Calculated properties

Calculations on Cs2Au2Te5Se (C2, No. 5) with GGA-PBEsol yield a volume per atom of 35 Å3/atom.

With GGA-PBEsol, we obtain for InGa2PSb2 (P3m1, No. 156) a volume per atom of 28 Å3/atom.

With HSE, we obtain for CoV (Pm-3m, No. 221) a volume per atom of 12 Å3/atom.

Calculations on RhIn2 (Fm-3m, No. 225) with WC yield a volume per atom of 21 Å3/atom.

Calculations on Zn3Zr2TiN6 (P31m, No. 157) with r²SCAN yield a volume per atom of 12 Å3/atom.

Calculations on WTa3 (Cmmm, No. 65) with r²SCAN yield a volume per atom of 17 Å3/atom.

With PET-MAD-S 1.6 (machine-learned potential), we obtain for SbF3 (Cmcm, No. 63) a volume per atom of 15 Å3/atom. Experimentally, SbF3 (Ama2) has a volume of 16.76 Å³/atom (diffraction).

Calculations on Sc4In2O (I4/mmm, No. 139) with SOGGA yield a volume per atom of 20 Å3/atom.

With BEEF-vdW, we obtain for Te2Se (P63mc, No. 186) (at 3 GPa) a volume per atom of 29 Å3/atom.

Calculations on BaPd2Zn (R-3m, No. 166) with SevenNet-l3i5 (machine-learned potential) yield a volume per atom of 24 Å3/atom.

With HISS, we obtain for Sr2Au3Pb (R-3m, No. 166) a volume per atom of 25 Å3/atom.

Calculations on Al2Te3 (Cc, No. 9) (at 0.5 GPa) with GGA-PBEsol yield a volume per atom of 31 Å3/atom.

With optB88-vdW, we obtain for IrPdCuGa (F-43m) a volume per atom of 14 Å3/atom.

Calculations on Mg5SSe4 (I4/mmm, No. 139) (+0.75% biaxial strain in the (001) plane) with PET-OMat-S (machine-learned potential) yield a volume per atom of 21 Å3/atom.

With MACE-MPA-0 (machine-learned potential), we obtain for InPd5As (P4/mmm, No. 123) a volume per atom of 17 Å3/atom.

Calculations on VPtS3Se (P3m1) with rVV10 yield a volume per atom of 20 Å3/atom.

Calculations on Cs3RbAs4H4 (P1) (at 2 GPa) with MACE-MPA-0+D3(BJ) (machine-learned potential) yield a volume per atom of 24 Å3/atom.

Calculations on TaPt2 (Immm, No. 71) with HSE yield a volume per atom of 16 Å3/atom. Measurements on TaPt2 (Cmcm) find a volume of 15.90 Å³/atom (diffraction).

With MACE-MPA-0 (machine-learned potential), we obtain for Ni3In (Pm-3m) (-1.2% uniaxial strain along [001]) a volume per atom of 13 Å3/atom.

Calculations on Sr2AuO2Br (R-3m) with GGA-PBEsol yield a volume per atom of 23 Å3/atom.

With PET-OMAD-S (machine-learned potential), we obtain for AlZn (I41/amd, No. 141) a volume per atom of 15 Å3/atom.

Calculations on Cd3HgS4 (R3m) with PET-MAD-S 1.6 (machine-learned potential) yield a volume per atom of 26 Å3/atom.

Calculations on LiInTe2 (P3m1, No. 156) with PET-OMat-S (machine-learned potential) yield a volume per atom of 31 Å3/atom.

Calculations on Co2NiGe2 (R3m, No. 160) (-0.8% uniaxial strain along [11-20]) with GGA-PBEsol yield a volume per atom of 12 Å3/atom.